Computed values

Within r2SCAN, bcc Ta (+2% uniaxial deformation along [001], cell otherwise fixed) is found to have a basal-plane ρλ of 4.363 10⁻¹⁶ Ω m², a (ρλ)_c of 4.581 10⁻¹⁶ Ω m², a ΔE vs. the undeformed cell of 5.407 meV per atom and a uniaxial tensile stress (negative in compression) of 4.937 GPa.

BeZn$_4$STe$_4$ (#82) was studied in PBEsol+D3(BJ), where its reciprocal of the direction-averaged inverse hole effective mass equals 0.251 m_e.

Ca$_3$MgAg$_2$ (#123) was studied in PET-OMat-S (machine-learned potential), where its volume per atom equals 27.6 Å^3/atom.

Within PBEsol, Ti$_3$Se (#63) is found to have an electronic DOS in a window of about ±0.2 eV centered on the Fermi energy of 0.783 states/eV per atom.

Within HSE06, RuAl5 (P-3m1) is found to have an enthalpy of formation of -0.21 eV atom⁻¹.

BaSrNi$_2$Si$_2$ (#99) was studied in MACE-MPA-0 (machine-learned potential), where its G$_{Hill}$ equals 14.78 GPa, its E$_{VRH}$ equals 36.70 GPa, its elastic modulus C$_{11}$ equals 93.65 GPa, its elastic modulus C$_{12}$ equals -0.73 GPa, its elastic modulus C$_{13}$ equals 17.28 GPa and its elastic modulus C$_{33}$ equals 17.06 GPa.

MgMnCo2 (P4/mmm) (-2.25% biaxial strain in the (001) plane) was studied in LDA, where its total magnetic moment per atom equals 0.83 μ_B/atom.

Within SG4, zinc-blende GaAs (F-43m) (+3.6% uniaxial strain along [111]) is found to have a wavenumber of the lowest-lying optical phonon at the Brillouin zone centre (negative if imaginary) of 248.4 cm^-1.

Mg$_4$SnSe$_2$Te$_3$ (#160) (biaxially strained by +2% in the (0001) plane, cell otherwise fixed) was studied in PBEsol, where its ΔE vs. the undeformed cell equals 7.236 meV per atom and its mean in-plane normal stress in the tension-positive convention equals 2.252 GPa.

ThCr2Si2-type BaRu$_2$As$_2$ was studied in PET-OMAD-S (machine-learned potential), where its volume per atom equals 20.8 Å^3/atom.

HfTaTi$_2$N$_4$ (#139) (same cell size and shape as HfZrTi$_2$N$_4$) was studied in PBEsol, where its ρ(300 K) equals 33.1 μΩ·cm.

NaIn3As2Te2 (P-4m2) was studied in PBEsol (remark: without LO-TO splitting), where its ω$_{max}$(Γ) equals 217 cm^-1.

B2AsSb (R3m) (-1.5% uniaxial strain along [1-100]) was studied in evGW0@r2SCAN, where its calculated E$_g$ equals 1.03 eV.

LaScNb2O8 (I-4) was studied in PBEsol (remark: doubtful: the cell is unstable against strain in DFT), where its elastic modulus C$_{11}$ equals 223.9 GPa, its elastic modulus C$_{12}$ equals 133.4 GPa, its elastic modulus C$_{13}$ equals 81.46 GPa, its elastic modulus C$_{33}$ equals 184.1 GPa and its elastic modulus C$_{44}$ equals 18.32 GPa.

Within r2SCAN+SOC, Sr$_2$NbO$_4$ (#139) (uniaxially strained by +2% along [110]) is found to have an electronic DOS in a window of about ±0.2 eV centered on the Fermi energy of 0.421 states/eV per atom, a ΔE vs. the undeformed cell of 2.386 meV per atom and a uniaxial tensile stress (negative in compression) of 2.617 GPa.

Within EAM (force field), CuAl2-type Ta2Ni (I4/mcm) (+1% biaxial strain in the (100) plane) is found to have a volume per atom of 15.5 Å^3/atom. Experimentally, unstrained Ta2Ni (I4/mcm) has a volume of 15.69 Å³/atom (diffraction).

Mg$_2$SnO$_4$ (#12) was studied in r2SCAN, where its low-frequency dielectric constant equals 8.0. Experimentally, Mg2SnO4 (alloy, Fd-3m) has a static permittivity of 7.6 (microwave cavity).

Sc$_6$As$_2$PSe$_3$ (#12) (uniaxially strained by +2.4% along [100]) was studied in r2SCAN (remark: without LO-TO splitting), where its ω$_{max}$(Γ) equals 301 cm^-1.

hexagonal close-packed Ti (+1% uniaxial deformation along [11$\bar{2}$0], cell otherwise fixed) was studied in AM05, where its electronic DOS in a window of about ±0.2 eV centered on the Fermi energy equals 1.150 states/eV per atom, its Fermi-surface average of v$_F$ equals 2.654 10⁵ m/s, its ΔE vs. the undeformed cell equals 0.534 meV per atom and its uniaxial tensile stress (negative in compression) equals 1.808 GPa.

Zr$_5$In (#189) was studied in r2SCAN, where its calculated E$_g$ equals 0.00 eV.

Within vdW-DF-cx, MoSeTe (#160) (biaxially strained by +3% in the (0001) plane, cell otherwise fixed) is found to have a ΔE vs. the undeformed cell of 22.50 meV per atom and a mean in-plane normal stress in the tension-positive convention of 5.161 GPa.

BaMgAu$_2$Si$_2$ (#164) was studied in PBEsol (remark: doubtful), where its c-axis ρ$_e$-ph at 300 K equals 81.27 μΩ·cm.

Within SOGGA11, Ba$_2$SrRuO$_6$ (#87) ((001) biaxial strain, ε = -0.5%) (remark: not the ground state) is found to have a volume per atom of 16.1 Å^3/atom.

Mg$_2$Hf$_3$ZrIn$_6$ (#107) was studied in PBEsol, where its enthalpy of formation equals -0.19 eV atom⁻¹.